Simulation summary

Task: estimate the r2SCAN meta-GGA result for MnFe₅Ni₂ (I4/mmm).
Answer: unit-cell parameter a 5.675 Å, cell parameter along the c axis 5.859 Å, calculated density 7.948 g/cm³ and average nearest-neighbor distance ⟨d_NN⟩ 2.484 Å

Task: estimate the r2SCAN+D3(BJ) result for ZrTiTe4 (P2/m) (+2% uniaxial strain along [001]).
Answer: unit-cell parameter a 6.568 Å, b 3.871 Å, cell parameter along the c axis 6.872 Å, calculated density 6.171 g/cm³, average nearest-neighbor distance ⟨d_NN⟩ 2.812 Å and minimum distance from Ti to its nearest neighbors 2.787 Å
As measured, ZrTiTe4 (P2/m) has c = 6.55 Å (X-ray diffraction, on the paper's own axes).

Q: What does r2SCAN meta-GGA give for ZrV₂WN₂ (P4mm)?
A: The unit-cell parameter a is 3.107 Å, the cell parameter along the c axis is 7.373 Å, the calculated density is 9.450 g/cm³ and the average nearest-neighbor distance ⟨d_NN⟩ is 2.105 Å.

Task: estimate the HSE06 hybrid DFT result for wurtzite InP.
Answer: unit-cell parameter a 4.165 Å, cell parameter along the c axis 6.830 Å, calculated density 4.719 g/cm³, average nearest-neighbor distance ⟨d_NN⟩ 2.552 Å, minimum distance from P to its nearest neighbors 2.552 Å and longest P bond length in the first coordination shell 2.560 Å
In experiments on InP (F-43m), the density is 4.79 g/cm³ (300 K). In experiments on InP (P63mc), a = 4.142, c = 6.801 Å (nanostructure, X-ray diffraction).

Task: estimate the rev-vdW-DF2 result for CrSiO₃ (Pmma) (parallel spins).
Answer: unit-cell parameter a 9.242 Å, b 2.903 Å, cell parameter along the c axis 4.572 Å, calculated density 3.468 g/cm³ and average nearest-neighbor distance ⟨d_NN⟩ 1.712 Å

Task: estimate the rev-vdW-DF2 result for stibnite Sb₂S₃ (Pnma).
Answer: unit-cell parameter a 11.34 Å, b 3.869 Å, cell parameter along the c axis 11.04 Å, calculated density 4.661 g/cm³ and average nearest-neighbor distance ⟨d_NN⟩ 2.554 Å
Experimentally, Sb2S3 (Pnma) has a = 11.314, b = 3.837, c = 11.234 Å (293 K, diffraction, on the paper's own axes) and a density of 4.57 g/cm³ (stibnite, 298 K).

Task: estimate the r2SCAN meta-GGA result for Sr₂RuRhO₆ (R-3).
Answer: unit-cell parameter a 5.627 Å, cell parameter along the c axis 13.35 Å, calculated density 6.469 g/cm³ and average nearest-neighbor distance ⟨d_NN⟩ 2.072 Å

Task: estimate the r2SCAN+D3(BJ) result for HfTe (P4/nmm) ((001)-plane biaxial strain: +2.4%).
Answer: unit-cell parameter a 3.792 Å, cell parameter along the c axis 6.977 Å, calculated density 10.13 g/cm³, average nearest-neighbor distance ⟨d_NN⟩ 2.956 Å, minimum distance from Hf to its nearest neighbors 2.956 Å and longest Hf bond length in the first coordination shell 3.203 Å